* Cs₂SiH₂F₄ [C2/m, no. 12]: DFT-r2SCAN volume per atom 17.2 Å3/atom
* Ni₆PtCo₄Fe [Immm, no. 71]: DFT-r2SCAN volume per atom 11.2 Å3/atom
* In₄AgCu₃ZrHf₃Mg₄ [R3m, no. 160]: DFT-PBEsol volume per atom 18.7 Å3/atom
* Ge₂Si₂C [Cm, no. 8]: DFT-PBEsol volume per atom 16.7 Å3/atom
* Al₃V₂ [Cmcm, no. 63]: DFT-PBEsol volume per atom 14.3 Å3/atom
* hexagonal antiperovskite Ba₃NaN: DFT-PBEsol volume per atom 40.9 Å3/atom
* hexagonal NiSe: SevenNet-l3i5 (machine-learned potential) volume per atom 15.4 Å3/atom; vs measured: volume 15.51 Å³/atom (diffraction)
* AlIn₃N₃P [P3m1, no. 156]: DFT-PBEsol volume per atom 16.2 Å3/atom